Simulation summary

[DFT-PBE] orthorhombic ordered Ga0.75Al0.25As (Amm2), Si replacing As (Si_As) (next to 1 Al and 3 Ga), 25% Si doping: unit-cell parameter a = 4.026 Å, unit-cell parameter b = 8.204 Å, lattice parameter c = 11.51 Å, average of the 4 shortest interatomic distances from the doping site = 2.466 Å, atomic volume change ΔΩ/Ω0 = -0.509 %
[TPSS] tetragonal ordered InP0.6As0.4(100) surface (I-4m2), film 8.6 angstroms in thickness (remark: doubtful: it includes the strain energy of another functional's geometry): surface energy σ = 0.5 J/m²
[Stillinger-Weber (force field)] triclinic Cd12S10TeSe (P1): mean atomic volume = 26 A^3/atom
[DFT-PBEsol] Nb2CN (Pmm2), neutral N vacancy, 32-atom cell: mean outward relaxation of the nearest neighbours around the defect = 0.033 Å, largest displacement of a host atom = 0.036 Å
[DFT-r2SCAN] monoclinic Al6PSb5 (Pm): mean atomic volume = 28 A^3/atom
[DFT-PBE] hexagonal Ti4AlN3 (P63/mmc), As replacing N (As_N) (site 1 of 2), 4.17% As doping: calculated energy of the lowest unoccupied state relative to the highest occupied state = 0.000 eV
[DFT (LDA)] rhombohedral GaS (R-3m), two-dimensional crystal, 2-layer: IP = 6.1 eV; vs lab value: GaS (P63/mmc): ionisation energy 6.5 eV (ultraviolet photoemission in ultrahigh vacuum)
[DFT (LDA)] orthorhombic CsI3(001) surface (Pnma), film 15.1 angstroms in thickness: electron affinity χ = 4.3 eV
[DFT-PBEsol] trigonal Ce2O3(0001) surface (P-3m1), film 5.9 angstroms in thickness: ⟨dNN⟩ = 2.356 Å, film thickness measured between the outermost atomic centers = 4.224 Å, shortest interatomic contact = 2.292 Å
[SevenNet-0 (machine-learned potential)] Nb3Sb (Pm-3n): Voigt–Reuss–Hill shear modulus = 71.12 GPa, Young's modulus (Voigt–Reuss–Hill average) = 189.0 GPa, c11 = 297.3 GPa, c12 = 127.5 GPa, c44 = 63.15 GPa, ν_VRH = 0.329
[MACE-MPA-0 (machine-learned potential)] Mg2CdZnO4 (P4mm): mean atomic volume = 11 A^3/atom
[DFT-HSE06] 3R-MoSSe (R3m), two-dimensional crystal, 3-layer (remark: doubtful): electron affinity χ = 3.7 eV
[PBE+D3(BJ)] SnSSe, two-dimensional crystal (remark: doubtful): IP = 6.3 eV
[DFT-PBEsol] HfTiSi4 (F222), W substituting for Hf, 1 in 6: average DOS within approximately ±0.4 eV of the Fermi level = 0.318 states/eV per atom
[DFT-PBE] fluorite-type CoSi2(111) surface (Fm-3m), film 9.3 angstroms in thickness: surface energy σ = 1.5 J/m²
[MACE-MPA-0 (machine-learned potential)] InCuGa2O4 (P-6m2), Cd substituting for Ga, 1 in 8: energy of substitution = 2.7 eV
[optB88-vdW] trigonal TiSnS2Te2 (P3m1), Bi replacing Sn (Bi_Sn), 1 out of 4: average DOS within approximately ±0.4 eV of the Fermi level = 0.398 states/eV per atom
[LDA (VWN)] orthorhombic MgPb (Pmma) (remark: doubtful): average DOS within approximately ±0.2 eV of the Fermi level = 0.397 states/eV per atom
[DFT (LDA)] tetragonal Zr2PtZn (P4mm), Al replacing Zn (Al_Zn), 25% Al doping: average DOS within approximately ±0.4 eV of the Fermi level = 0.598 states/eV per atom
[PBE+D3(BJ)] monoclinic HfZrTaS6 (Cm): unit-cell parameter a = 13.02 Å, unit-cell parameter b = 3.502 Å, lattice parameter c = 8.364 Å, theoretical density = 5.804 g/cm3, ⟨dNN⟩ = 2.496 Å, lattice angle β of the conventional cell = 105.3 degrees
[PBE0@PBE] zinc blende CdS (F-43m): calculated minimum vertical band gap = 2.750 eV; vs lab value: band gap 2.42 eV (sphalerite, 298 K)
[SevenNet-0 (machine-learned potential)] orthorhombic Hf4CN(100) surface (Cmmm), film 11.4 angstroms in thickness: surface energy σ = 1.9 J/m²
[DFT-r2SCAN] monoclinic ordered In0.25Ga0.25Al0.5Sb (Cm): unit-cell parameter a = 14.66 Å, unit-cell parameter b = 4.427 Å, lattice parameter c = 7.676 Å, theoretical density = 4.909 g/cm3, ⟨dNN⟩ = 2.682 Å, lattice angle β of the conventional cell = 99.98 degrees
[DFT-r2SCAN] hexagonal InMnO3 (P63/mmc), neutral O vacancy defect (Vac_O) (4-fold site), 30-atom cell, chemical potentials of the pure elements (remark: not the ground state; doubtful: it includes the strain energy of another functional's geometry): defect formation enthalpy ΔHf = 4.6 eV
[HSE06@PBE] cubic ordered Mg0.25Zn0.75Te (P-43m): calculated Eg = 2.0 eV; vs lab value: Mg0.25Zn0.75Te (alloy, F-43m): band gap 2.4 eV (UV-vis-NIR transmittance)
[DFT-PBE] α-cristobalite GeO2(100) surface (P41212), film 9.9 angstroms in thickness: calculated minimum vertical band gap = 3.287 eV; vs lab value: bulk GeO2 (rutile, P42/mnm): optical gap 5.35 eV (direct-allowed transition)
[PET-OMat-S (machine-learned potential)] monoclinic ordered GaP0.25As0.5Sb0.25 (Cm): Debye temperature ΘD from the average sound velocity = 310.6 K
[DFT (LDA)] α-Ga2O3, neutral O self-interstitial (O_i), 40 atoms/cell: calculated largest spacing between adjacent energy levels near the Fermi level = 1.985 eV, calculated energy of the lowest unoccupied state relative to the highest occupied state = 1.985 eV; vs lab value: undoped Ga2O3 (α, corundum, R-3c): band gap 5.1 eV
[DFT-r2SCAN] L10 PdAu (P4/mmm), (110) surface, 12.0 Å film (remark: doubtful): average DOS within approximately ±0.2 eV of the Fermi level = 0.621 states/eV per atom
[DFT-PBE] tetragonal RuO2 (P42/mnm): formation energy from the elements = -1.0 eV per atom; vs lab value: formation enthalpy -72.8 kcal/mol, or -1.05 eV/atom (298 K)
[SevenNet-0 (machine-learned potential)] NiSnSb2 (R3m), (11-20) surface, 6.3 Å film: surface energy σ = 0.2 J/m²
[rev-vdW-DF2] rhombohedral C (R-3m): mean atomic volume = 9 A^3/atom; vs lab value: C (Fd-3m): volume 5.67 Å³/atom (diffraction)